DFT results

Formula  Symmetry  System  Theory  Atomic volume [Å³ per atom]  measured
hexagonal nickel(II) selenide  P63/mmc  -2% (11-20) biaxial strain  LDA  14.1  unstrained NiSe (P63/mmc): volume 15.51 Å³/atom (diffraction)
PtCu6  R-3m  -2% biaxial strain in the (0001) plane  GFN1-xTB (tight binding)  14.3  -
In2Pd3Ag3Au2  Pm  Pm ordered phase, 29% dissimilar pairs  PET-OMAD-S (machine-learned potential)  17.0  -
ordered Ge0.125Si0.875  Amm2  -0.5% (100) biaxial strain  PET-MAD-S 1.6 (machine-learned potential)  20.3  -
ordered LuTa0.5Nb0.5O4  Immm  +1.2% uniaxial deformation along [001]  r2SCAN  13.0  -
tantalum hemicarbide  Fd-3m  -  r2SCAN  13.9  Ta2C (P-3m1): volume 13.77 Å³/atom (293 K, diffraction)
β-zirconium  -  -  PET-MAD-S 1.6 (machine-learned potential)  23.2  volume 23.72 Å³/atom (diffraction)
Al10Fe2Sc  Cmcm  -  PBE  15.3  -
L10 iron palladium  -  -  PBEsol  13.2  -
platinum diarsenide  I4/mmm  -  PBE+D3(BJ)  17.4  PtAs2 (Pa-3): volume 17.70 Å³/atom (diffraction)
ordered PtRuGe0.5Si1.5  Pm  -  PBE  14.8  -
InScO3  R3c  at 20 GPa  CHGNet 0.3.0 (machine-learned potential)  11.3  -
SnF4  I4/mmm  -1.6% biaxial strain in the (001) plane  r2SCAN+D3(BJ)  12.4  unstrained SnF4 (I4/mmm): volume 13.01 Å³/atom (diffraction)
cubic double perovskite MoZnSr2O6  -  under 4.5 GPa pressure  PBE  12.5  MoZnSr2O6 (I4/m) at ambient pressure: volume 12.46 Å³/atom (diffraction)
C3Si2  R3m  -3% biaxial strain in the (11-20) plane  MEAM (force field)  8.4  -
Co3RuGeSi3  R3  -  MACE-MPA-0 (machine-learned potential)  11.8  -
ordered In2S0.5Se0.5Te2  C2/m  under 4 GPa pressure  PBE+D3(BJ)  25.7  -
gamma-copper iodide  F-43m  -0.75% (111) biaxial strain  PBEsol  26.0  unstrained CuI (F-43m): volume 27.74 Å³/atom (diffraction)
BiSe3  P4/mmm  -  PBE+D3(BJ)  25.4  -
CuY2KS4  Cmcm  -  r2SCAN+rVV10  22.4  volume 22.50 Å³/atom (diffraction)
CuLi3O3  P42/mnm  -  SevenNet-0 (machine-learned potential)  10.0  -
TaNbCN  Cm  at 6 GPa  PBE  11.0  -
ordered Ge2.5Sn0.5N4  I-4  -  PBEsol  11.9  -
In2NAs  R3m  -  PET-OMAD-S (machine-learned potential)  21.3  -